[HSE06@PBE] Li4GeS3O [Cmc21]: calculated E_gap = 2.86 eV
[HSE06@PBE] trigonal MgO2Zn [P3m1], biaxially strained by +1.6% in the (0001) plane: calculated E_gap = 3.29 eV [expt.: MgO2Zn (alloy, P63mc): band gap = 4.5 eV (film)]